Computed values

According to PET-OMat-S (machine-learned potential), Ga₃AgCa (I4̄m2) has a shear modulus (Hill average) of 25.05 GPa, a Young's modulus (Hill average) of 65.07 GPa, an elastic constant C11 of 81.75 GPa, an elastic constant C12 of 29.84 GPa, an elastic constant C13 of 41.94 GPa and an elastic constant C33 of 100.8 GPa.

At the r²SCAN+rVV10 level, Ag₂BeGeSe₄ (I4̄2m) (remark: doubtful: the gap is so narrow that the bands may be inverted) shows a hole mass (harmonic mean over directions) of 0.161 m_e.

According to rev-vdW-DF2, Al₂Ru (Fddd) (remark: without LO-TO splitting) has a highest zone-center phonon of 457 cm⁻¹.

According to LDA, LaRu2RhB2 (Cmmm) has a density of states within about 0.2 eV of the Fermi level of 0.506 states/eV per atom.

According to SevenNet-l3i5 (machine-learned potential), Sc₄Ba₃O₉ (R3̄m) has a shear modulus (Hill average) of 60.15 GPa, a Young's modulus (Hill average) of 154.3 GPa, a Poisson's ratio (Hill average) of 0.283, a longitudinal speed of sound in a polycrystal of 6.210 km/s, a transverse speed of sound in a polycrystal of 3.419 km/s and an elastic Debye temperature of 461.7 K.

According to r2SCAN, Sn₃Ga₃Au₂CuZr₃ (P1̄) (-1% biaxial strain in the (010) plane) has a density of states within about 0.4 eV of the Fermi level of 0.381 states/eV per atom, an energy relative to the unstrained cell of 1.830 meV/atom and a mean in-plane stress, positive in tension of -1.636 GPa.

According to PBEsol, WZn₂MgAs₄ (I4̄2m) has a formation energy of 0.07 eV per atom.

According to PBEsol, SnHgCl₆ (R3̄) has a volume of 25.0 Å³ per atom.

According to r2SCAN, AlHfSc₂C (P4/mmm) has a volume of 17.9 Å³ per atom.

According to r2SCAN, anatase HfO2 (I41/amd) has a lowest optical phonon at the zone centre (negative if imaginary) of 119.5 cm⁻¹.

At the HSE06 level, In₃Sc₄N₇ (R3m) (-3% uniaxial strain along [0001]) shows a theoretical band gap of 1.95 eV.

According to r2SCAN, ZnTi₂N (P6₃/mmc) (+1% biaxial strain in the (0001) plane) has a density of states within about 0.2 eV of the Fermi level of 0.449 states/eV per atom, an energy relative to the unstrained cell of 2.692 meV/atom and a mean in-plane stress, positive in tension of 3.487 GPa.

According to PBEsol+DMFT, VZr₃CN (Imm2) has a largest lasting moment of a d shell in the paramagnet of 0.313 μB, a largest instantaneous moment of a d shell of 1.895 μB and a mass enhancement of the quasiparticles of 1.222.

At the HISS+SOC level, HgSnSe (Cmme) (+2% biaxial strain in the (001) plane) shows a theoretical band gap of 0.00 eV.

At the HSE06 level, Co₄Si (I4/m) shows a density of states within about 0.2 eV of the Fermi level of 0.228 states/eV per atom, a spin polarisation near the Fermi level of 15.91 % and a largest spin moment on one atom of 1.833 μB.

According to DD-r²SCANH, Pb₂CsF₅ (I4/mmm) (+1.6% uniaxial strain along [100]) has a theoretical band gap of 6.43 eV.

At the HSE06 level, AlNb₃C (Pm3̄m) shows a lowest optical phonon at the zone centre (negative if imaginary) of 167.6 cm⁻¹.

At the HISS+SOC level, OsNaCsO₄ (I4̄) shows an electron effective mass of 4.80 electron masses.

According to B1WC, chalcopyrite copper thiogallate (I4̄2d) has a theoretical band gap of 2.00 eV. Experimentally, it has a band gap of 2.5 eV (chalcopyrite, 298 K).

At the r2SCAN level, Rh₂CaC₂ (Fddd) shows a density of states within about 0.2 eV of the Fermi level of 0.438 states/eV per atom.

According to PBEsol, Al₃PtWTi (Amm2) has an elastic Debye temperature of 399.1 K.

At the r2SCAN level, ordered Ba₀.₅Sr₀.₅HfO₃ (R3) (at 5 GPa) shows a lowest optical phonon at the zone centre (negative if imaginary) of 113.0 cm⁻¹, a mean electronic relative permittivity of 3.784, a long-wavelength refractive index (mean over directions) of 1.945 and a birefringence (extraordinary less ordinary index) of -0.077.

According to HSE06, Pt₃Ir₆ZrHf₂ (C2/m) (+1.5% biaxial strain in the (001) plane, other dimensions held) has a theoretical band gap of 0.00 eV.

According to r²SCAN+rVV10, SnGe2Sb2Te6 (R3m) (at 2 GPa) has a lowest optical phonon at the zone centre (negative if imaginary) of 30.40 cm⁻¹.

At the PBEsol level, Sn₂Cu₄Ti₃ (P6̄2m) shows a bulk modulus of 132 GPa.

According to r2SCAN, Ga₆ScMg (P4/mmm) has a theoretical band gap of 0.00 eV.

At the AM05 level, TaTiMo2 (C2/m) shows a volume of 15.8 Å³ per atom.

At the LDA level, fcc aluminium shows a volume of 15.9 Å³ per atom. When it is measured, the volume is 16.60 Å³/atom (diffraction).

According to PBEsol+DMFT, SnNi (P6₃/mmc) has a largest lasting moment of a d shell in the paramagnet of 0.049 μB, a largest instantaneous moment of a d shell of 0.970 μB and a mass enhancement of the quasiparticles of 1.203.

At the r²SCAN+D3(BJ)-ATM level, Bi₃SbSe₂Te₄ (R3m) shows a hole mass (harmonic mean over directions) of 0.285 m_e.

At the PBEsol level, Ga₂AgLiS₄ (I4̄2m) (+2.4% biaxial strain in the (001) plane) shows a volume of 20.5 Å³ per atom.

According to HSE06, Al3InPAsSb2 (Amm2) has a theoretical band gap of 1.14 eV.